crystal & space group & method & magnetic moment [μB/atom] & lab value \\
\hline
Na2CO3 & C2 & DFT-r2SCAN & 0.0 & - \\
tetragonal Pd2 Sr1 Zn2 & I4/mmm & DFT-PBEsol & 0.0 & - \\
cubic As2 Cl8 O3 Te2 & P-43m & r²SCAN+D4 & 0.0 & - \\
tetragonal Co2 Lu1 Si2 & I4/mmm & DFT-PBEsol & 0.0 & - \\
orthorhombic As4 S1 & Pmma & r²SCAN+rVV10 & 0.0 & - \\
CsBe2Cl5 & P31m & r²SCAN+rVV10 & 0.0 & - \\
CaPtGa2 & Cmcm & DFT-r2SCAN & 0.0 & - \\
tetragonal Ba1 N1 O2 Ta1 & P4mm & DFT-r2SCAN & 0.0 & - \\
tetragonal Li2 Ru1 Si1 & I4/mmm & DFT-PBEsol & 0.0 & - \\
orthorhombic Fe2 O3 & Pna2$_1$ & r²SCAN+U & 0.0 & Fe2 O3 (Pna21): saturation moment per atom = 0.09378 μB (nanostructure, 5 K, SQUID magnetometry) \\
cubic K3 S4 Ta1 & I-43m & DFT-r2SCAN & 0.0 & - \\
monoclinic C2 Cd1 N2 S2 & Pm & DFT-r2SCAN & 0.0 & - \\